Crystal & Space group & Method & ε∞ (r2SCAN) & observed \\
\hline
As2 Cu1 Ga1 K2 & Ibam, orthorhombic & DFT (r2SCAN) & 7.51 & - \\
Be2 S26 Zn25 & Imm2, orthorhombic & DFT (r2SCAN) & 5.59 & - \\
In1 Li1 S2 & I41/amd, tetragonal & DFT (r2SCAN) & 6.78 & - \\
MgSiO3 ilmenite & - & DFT (r2SCAN) & 3.00 & MgSiO3 (Pbca): electronic permittivity 2.69 (along b, 60 K, polarised infrared reflectance) \\
Ga1 Na1 O6 Sr1 Te1 & I-4, tetragonal & DFT (r2SCAN) & 3.92 & - \\
Cl1 N1 Sr2 & R-3m, rhombohedral & DFT (r2SCAN) & 4.29 & - \\
Mo1 Na2 O6 Th1 & Cmc21, orthorhombic & DFT (r2SCAN) & 3.25 & - \\
B3 In2 O9 Tl1 & P-3c1, trigonal & DFT (r2SCAN) & 3.73 & - \\